LaKTe4 (P4/nbm, no. 125)
functional: r2SCAN meta-GGA
Debye temperature ΘD from the average sound velocity: 172.9 K

Pb4Zn2Se3Te3 (C2/m), at 4.5 GPa
functional: DFT (PBEsol)
cell volume per atom: 25.2 A^3/atom

V6C3B (R3, no. 146)
functional: PET-OMAD-S (machine-learned potential)
single-crystal elastic constant C44: 156.4 GPa
ν (Hill average): 0.272
polycrystalline longitudinal elastic wave velocity vl: 8.536 km/s
isotropic aggregate VS: 4.777 km/s
Debye temperature ΘD from the average sound velocity: 730.8 K

C10H18 (P21/c, no. 14), at 2 gigapascals
functional: SCC-DFTB+LJ (tight binding)
computed minimum direct band gap: 11.74 eV

FeRh4AgGa2 (P4/mmm)
functional: PBEsol+DMFT
maximum PM-phase persistent d-shell moment: 2.993 μB
largest instantaneous d-electron local moment: 3.127 μB

Mo3Al2C (P4132)
functional: SG4
density of states N(E) averaged over approximately EF ± 0.4 eV: 0.674 states/eV per atom

SnC9Si2 (P-4m2, no. 115), under uniaxial strain of +2.4% in the [110] direction
functional: HSE06 hybrid DFT
remark: doubtful
computed band gap: 0.51 eV

Nb4NaK3O12 (Im-3m, no. 229), -3.6% equibiaxial strain in (111), other strain components zero
functional: r2SCAN meta-GGA
computed minimum direct band gap: 2.114 eV

MnCdSe2 (Cm, no. 8), +1.6% equibiaxial strain in (001), other strain components zero
functional: DFT-LDA
maximum site-projected spin moment: 4.088 μB

AuCaBa6 (I4/mmm, no. 139)
functional: WC
computed band gap: 0.00 eV

MnHfSb (P4/nmm, no. 129)
functional: HSE06 hybrid DFT
remark: doubtful: it includes the strain energy of another functional's geometry
formation energy per atom: 0.19 eV atom⁻¹

TaVSi2As2 (P4mm), +2.4% biaxial strain in the (110) plane
functional: r2SCAN meta-GGA
strain perpendicular to the (110) plane: -0.810 %

IrFePt6 (P-3m1, no. 164)
functional: r2SCAN meta-GGA
cell volume per atom: 15.0 A^3/atom

Ga3Sn5 (Pmmm)
functional: r2SCAN meta-GGA
remark: doubtful
density of states N(E) averaged over approximately EF ± 0.2 eV: 0.424 states/eV per atom

NbNa3O8 (I-42m, no. 121)
functional: MACE-MPA-0 (machine-learned potential)
formation energy per atom: -1.48 eV atom⁻¹

HfSiO4 (hafnium silicate) (I41/amd, no. 141), under uniaxial strain of +0.5% in the [001] direction
functional: AM05
cell volume per atom: 10.7 A^3/atom
measured: unstrained HfSiO4 (I41/amd): volume 10.73 Å³/atom (diffraction)